DFT results

r2SCAN predicts that double perovskite Sr2CdWO6(010) surface [P21/c] has a VBM depth below vacuum of 6.15 eV.
r2SCAN gives K2MgS2(010) surface [Ibam] a VBM depth below vacuum of 4.05 eV.
Experimentally, BaCuSeF (P4/nmm) has an ionisation energy of 5.17 eV (film, XPS/UPS). r2SCAN gives BaCuSeF(102) surface [P4/nmm] a VBM depth below vacuum of 3.17 eV.
r2SCAN gives Bi12RuO20(110) surface [I23] a VBM depth below vacuum of 3.82 eV.
r2SCAN+rVV10 gives CdAlBiTe(010) surface [Pmn21] a VBM depth below vacuum of 4.75 eV.
r2SCAN+U gives the (211) surface of NiNb2O6 [Pbcn] a VBM depth below vacuum of 6.82 eV.
r2SCAN+rVV10 gives AsSe2(10-1) surface [P21] a VBM depth below vacuum of 5.59 eV.
Measurements on the (100) surface of Si (Fd-3m) find an ionisation energy of 5.3 eV (diamond, single crystal, (100) face, clean 2x1 reconstructed surface). r2SCAN predicts that the (100) surface of diamond cubic Si [Fd-3m] has a VBM depth below vacuum of 5.11 eV.